Computed values

compound, symmetry, lab value, functional, remark, formation enthalpy [eV per atom]
AlInNa₂Se₄, I-4, -, OFR2, -, -0.99
MgSb₂O₆, P-42₁m, "MgSb2O6 (bystromite (tetragonal), P42/mnm): formation enthalpy = -1743 kJ/mol (powder, 298.15 K, high-temperature oxide melt solution calorimetry)", SCAN, -, -1.87
Cd3Pb2Se3TeS, Cm, -, DFT-LDA, doubtful: it includes the strain energy of another functional's geometry, -0.37
PdAgPt₄Si₂, Cm, -, PET-OMAD-S (machine-learned potential), -, -0.45